DFT results

Mg2CdP2 (P-3m1, #164) by r2SCAN -> net magnetization 0.0 μ_B/atom
calcite CaCO3 (R-3c) by HSE06 -> calculated min. direct gap 7.33 eV
Ba4XeF14 (I4/m, #87) by HSE06 -> calculated band gap 4.2 eV
CdMo6Se8 (R-3) by r2SCAN -> net magnetization 0.0 μ_B/atom
Tb2FeSi2 (C2/m) by r2SCAN -> V/N 20 Å³/atom; vs experimental value: volume = 19.24 Å³/atom (diffraction)
KAlS2 (C2/c, #15) by HSEsol -> V/N 24 Å³/atom
EuInN (P4/nmm, #129) by r2SCAN -> formation energy -0.8 eV/atom
PrFe4Si2 (Cmmm) by PBE (remark: 4f moments left out) -> net magnetization 0.0 μ_B/atom
B2 YCd (Pm-3m, #221) by the RPA on formation and cohesion (on PBEsol's orbitals) -> RPA formation energy -0.41 eV/atom, cohesive energy E_coh from ACFDT-RPA 2.88 eV/atom
Na3As-type Na3Sb by r2SCAN+rVV10 -> volumetric mass density 2.75 g cm⁻³, energy above the lowest-energy combination of other phases -84 meV per atom, cohesive energy 2.11 eV/atom; vs experimental value: density = 2.67 g/cm³ (hexagonal, calculated from crystal structure)
NiHfTa2O8 (P2) by PBE -> calculated min. direct gap 1.50 eV
MgGaAlO4 (Imma, #74) by r2SCAN -> V/N 10 Å³/atom